Computed values

WC predicts that NiTiB4 in No. 65 has an electronic DOS in a window of about ±0.4 eV centered on the Fermi energy of 0.312 states/eV per atom. HISS predicts that La3Y3InGa2Ge3 in C2 (-3% biaxial strain in the (001) plane) has an electronic DOS in a window of about ±0.4 eV centered on the Fermi energy of 0.519 states/eV per atom, a strain energy of 24.96 meV per atom and an average in-plane stress (tensile positive) of -5.410 GPa. DFT (PBEsol) gives ScPd2Zn3 in P4mm an electronic DOS in a window of about ±0.4 eV centered on the Fermi energy of 0.439 states/eV per atom. PBEsol+SOC gives CuCN2 in Cmcm (on the lattice of NiCN2) an electronic DOS in a window of about ±0.4 eV centered on the Fermi energy of 0.536 states/eV per atom. DFT-LDA gives Al6CoRu5 in No. 123 an electronic DOS in a window of about ±0.4 eV centered on the Fermi energy of 0.742 states/eV per atom. r2SCAN+SOC gives MnGa4 in Im-3m an electronic DOS in a window of about ±0.4 eV centered on the Fermi energy of 0.245 states/eV per atom, a highest spin magnetic moment among all atomic sites of 1.989 μB and a largest orbital moment magnitude on any atom of 0.002 μB. As measured, it has an ordered moment of 0.8 μB (for Mn, at 1.5 K, by neutron powder diffraction, on a polycrystal). BEEF-vdW gives BaZn in P4/mmm an electronic DOS in a window of about ±0.4 eV centered on the Fermi energy of 0.884 states/eV per atom and an energy relative to the CsCl-type phase of -0.92 meV per atom. r2SCAN+SOC predicts that Zn4Cu6VTa in No. 139 (at p = 5 GPa) has an electronic DOS in a window of about ±0.4 eV centered on the Fermi energy of 0.461 states/eV per atom. DFT-LDA gives Al8N5P3 in No. 156 an electronic DOS in a window of about ±0.4 eV centered on the Fermi energy of 0.062 states/eV per atom. WC gives V2CuO4 in No. 227 (remark: not the ground state) an electronic DOS in a window of about ±0.4 eV centered on the Fermi energy of 0.777 states/eV per atom, a spin polarisation near the Fermi level of 74.27 % and a highest spin magnetic moment among all atomic sites of 1.133 μB. DFT-LDA predicts that yttrium dicarbide (YC2) in No. 69 has an electronic DOS in a window of about ±0.4 eV centered on the Fermi energy of 0.270 states/eV per atom. HSE06+D3(BJ) gives ordered TiNbSe0.5S0.5 in No. 74 an electronic DOS in a window of about ±0.4 eV centered on the Fermi energy of 0.431 states/eV per atom and a highest Γ-point phonon frequency of the simulation cell of 357.4 cm-1.